PBEsol predicts that rhombohedral Al2GaYO6 (space group R32, #155) (remark: doubtful) has a harmonic mean of the directional hole effective masses of 0.802 mₑ.
PBEsol predicts that monoclinic ordered MgS0.5Se0.5 (space group Cm, #8) has an average volume per atom of 24 A^3/atom.
PBE+D3(BJ) predicts that Se (space group Pmma) has a density of states within about 0.4 eV of the Fermi energy of 0.505 states/eV per atom.
PW91 gives tetragonal ordered Sc0.5In0.5N (space group P4/mmm, #123) (remark: doubtful) a harmonic mean of the directional hole effective masses of 0.529 mₑ.
GLLB-SC gives trigonal AlGa5As6 (space group P3m1, #156) (uniaxial [1-100] strain of +1.6%) an electron band mass of 0.03 mₑ.
SevenNet-l3i5 (machine-learned potential) predicts that tetragonal ZnCuO2 (space group P-4m2, #115) has a C44 of 17.08 GPa, a VRH Poisson's ratio of 0.444, an aggregate compressional wave velocity V_P of 5.019 km/s, a polycrystalline shear wave velocity of 1.587 km/s and a Debye temperature from elastic wave velocities of 234.8 K.
PBE+D3(BJ) predicts that AlB5N6 (space group R32) has a calculated minimum direct band gap of 3.769 eV.
In the lab, GaAs0.5P0.5 (alloy, F-43m) shows a smallest direct gap of 2.04 eV (polycrystal, 1e+17 carriers per cm³, 300 K, electroreflectance). GW (G0W0 from PBE) gives CuAu-ordered GaAs0.5P0.5 (+1% isotropic strain within the (001) plane) a calculated minimum direct band gap of 1.147 eV.
In the lab, unstrained InBr (Cmcm) shows a band gap of 2.13 eV (single crystal, 2 K, wavelength-modulated absorption). GW (G0W0 from PBE) predicts that orthorhombic InBr (space group Cmcm, #63) (uniaxial ε_[100] = +2%, ε_⊥ = 0) has a calculated bandgap of 1.9 eV.
r2SCAN gives zinc-blende HfC (space group F-43m) an average volume per atom of 16 A^3/atom.
HSEsol gives monoclinic SnMo2ZrS8 (space group P2, #3) a calculated bandgap of 0.0 eV.
PET-OMat-S (machine-learned potential) predicts that PtNi2Cu4 (space group R3m) (-1% uniaxial strain along [0001]) has a total energy per atom referenced to zero strain of 0.926 meV atom⁻¹ and a σ (uniaxial, tension positive) of -2.396 GPa.